formula & space group & theory & volume [Å³ per atom] & lab value \\
\hline
AlMg$_{4}$Sc$_{3}$ & Immm, No. 71 & r²SCAN & 22.0 & - \\
CuBa$_{2}$F$_{6}$ & Cmce, No. 64 & r²SCAN+U & 15.1 & volume 15.09 Å³/atom (diffraction) \\
Mn4Cr3Se8 & R-3m & r²SCAN & 21.2 & - \\
CaAgIn3 & P21/m & r²SCAN & 24.9 & - \\
Mn$_{3}$SnP$_{6}$O$_{24}$ & P1, No. 1 & r²SCAN+U & 12.4 & - \\
Ag3MoI2Cl6 & C2/m & r²SCAN+U+rVV10 & 26.1 & - \\
Pd$_{2}$Sr$_{3}$Sb$_{4}$ & C2/m, No. 12 & r²SCAN+rVV10 & 28.4 & - \\
GaCoPt$_{2}$ & I4/mmm, No. 139 & r²SCAN & 13.9 & - \\
PuCs$_{4}$F$_{7}$ & C2/m, No. 12 & r²SCAN+U & 26.8 & - \\
AlPd$_{4}$Mn & C2/m, No. 12 & r²SCAN & 14.6 & - \\
Sn$_{3}$Na$_{2}$Te$_{6}$ & C2/m, No. 12 & r²SCAN+rVV10 & 32.0 & - \\
PtPrSi & I4$_{1}$md, No. 109 & r²SCAN & 21.7 & - \\